Computed values

Formula & Space group & System & Method & Remark & Result & measured \\
\hline
AcBeGe (actinium beryllium germanide) & I4$_{1}$md & - & r²SCAN & - & density 7.45 g/cm³; energy above competing phases 20 meV/atom; cohesive energy 4.27 eV/atom; states at Fermi level 0.42 per eV per atom & - \\
CsZrSnF$_{7}$ (cesium zirconium tin fluoride) & P-1 & - & r²SCAN & - & density 4.38 g/cm³; cohesive energy 4.96 eV/atom & - \\
AcSe (actinium selenide) & Fm-3m & - & PBE & - & net moment 0.0 μB/atom & - \\
intermetallic Y$_{2}$RuGa & P4/mmm & (101) face & r2SCAN+rVV10 & perhaps lowered by a distortion & surface energy 1.6 J/m2 & - \\
ThNiZnGe$_{2}$ (thorium nickel zinc germanide) & I-4m2 & - & r²SCAN & - & energy of formation -0.6 eV/atom & - \\
defect chalcopyrite ZnGa$_{2}$Te$_{4}$ & - & - & r²SCAN & - & density 5.51 g/cm³; energy above competing phases -16 meV/atom; cohesive energy 2.79 eV/atom & density = 5.67 g/cm³ (defect chalcopyrite, structure uncertain) \\
LuAsSe & P4/nmm & (001) face & r2SCAN+rVV10 & - & work function 5.9 eV & - \\
Cs$_{2}$Pb$_{2}$S$_{3}$ (cesium lead sulfide) & I2$_{1}$3 & - & r²SCAN & - & net moment 0.0 μB/atom & - \\
SrHgI (strontium mercury iodide) & P-3m1 & - & the learned potential PET-MAD, at its own relaxed structure and not DFT's & - & volume in a learned potential, at its own relaxed structure 39.53 Å³ per atom; formation energy in a learned potential, at its own relaxed structures -1.185 eV per atom; energy above rivals in a learned potential, at its own relaxed structures 73 meV per atom & - \\
CsInO2 & P63/mmc & - & r²SCAN & - & energy of formation -1.6 eV/atom & - \\
KSrFe$_{4}$P$_{4}$ (potassium strontium iron phosphide) & Cmmm & - & r²SCAN & - & net moment 0.0 μB/atom & - \\
Si: the Si(001) surface with 4 O added, structure 1b1fb5 & - & - & our DFT code (PBEsol) & - & energy from the start -2.05 eV & - \\
KTeF$_{5}$ & Pnma & - & r²SCAN & - & energy above competing phases -39 meV/atom & - \\
Hf$_{4}$OS & P6$_{3}$/mmc & - & r²SCAN & - & density 12.21 g/cm³; energy above competing phases 61 meV/atom; cohesive energy 6.70 eV/atom; states at Fermi level 0.33 per eV per atom & - \\
CuBr grown at 280 °C (anion share 1) with Li at a doping level of 10^15.1 cm⁻³ & - & - & VASP (PBEsol with hybrid band edges) & - & log10 of the holes per cm³ 15.93; acceptor level 0.238 eV; log10 of the compensating charge per cm³ 19.74; supersaturation -0.761 eV & - \\
CuS2 & Pnnm & (101) surface & r²SCAN & - & surface energy 0.3 J/m2 & - \\
BN & P-6m2 & (11-23) face & r2SCAN+D4 & - & surface energy 3.5 J/m2 & - \\
Pb$_{3}$ZnSnGe$_{4}$O$_{14}$ & P1 & - & r²SCAN & - & density 6.74 g/cm³; energy above competing phases 18 meV/atom; cohesive energy 4.66 eV/atom & - \\
Cs2Pt & P63/mmc & - & PBE & - & density 6.33 g/cm³; energy above competing phases 58 meV/atom; cohesive energy 2.31 eV/atom & - \\
Pt–Ge(110) contact with 3 ML of ZnSe inserted at the interface & - & - & PBEsol & - & log10 of the density of mid-gap states 13.36 per eV and cm²; work of separation 0.930 J/m² & - \\
SnO, doped with 10^19.56 cm⁻³ Na and 10^19.4 cm⁻³ Pb, grown at 300 °C with anion share 1 & - & - & VASP (PBEsol) & - & log10 of the holes per cm³ 19.60; log10 of the solubility per cm³ 17.90; supersaturation 0.233 eV & - \\
CaLa$_{2}$S$_{3}$F$_{2}$ & I4/mmm & - & r²SCAN & - & theoretical band gap 1.3 eV & - \\
RaPdP (radium palladium phosphide) & P-6m2 & - & r²SCAN & - & net moment 0.0 μB/atom & - \\
normal spinel MgIn$_{2}$S$_{4}$ & - & interstitial H atom & r2SCAN, against HSE06's band edges & - & defect's deepest level, from the nearer band edge 0.49 eV; interstitial hydrogen's donor level below the conduction-band bottom 0.49 eV; defect's acceptor level, above the valence-band top 2.26 eV & - \\
NbCuGa2 & P4/mmm & - & PBE & - & energy of formation -0.3 eV/atom & - \\
NiAs-type IrSn & - & (11-20) face & PBE & - & surface energy 1.4 J/m2 & - \\
KMo$_{2}$P$_{2}$ (potassium molybdenum phosphide) & I4/mmm & (001) face & PBE & - & work function 1.7 eV & - \\
CuH (copper hydride) & P6$_{3}$mc & - & r2SCAN+rVV10 & - & volume 8 Å³/atom & volume = 8.36 Å³/atom (diffraction) \\
Cs$_{2}$Zn$_{3}$S$_{4}$ (cesium zinc sulfide) & Ibam & P-for-S substitution & r2SCAN, against HSE06's band edges & - & defect's donor level, below the conduction-band bottom 2.80 eV; dopant's acceptor level above the valence-band top 1.52 eV; defect's deepest level, from the nearer band edge 1.52 eV & - \\
NaInSe$_{2}$ (sodium indium selenide) & R-3m & - & HSE06 & - & theoretical least direct gap 2.12 eV & - \\
delafossite LaCuO$_{2}$ & - & O self-interstitial & r²SCAN & - & binding energy of one added O atom 0.86 eV; volume that one added O atom takes up 1.3 Å³; change of the cell's net moment with one O atom added 2 μB; size of the change of volume on adding one O atom 1.3 Å³ & - \\
massicot (PbO) & - & (100) face & r2SCAN+rVV10 & - & semilocal electron affinity 2.48 eV; semilocal ionisation energy 4.88 eV & - \\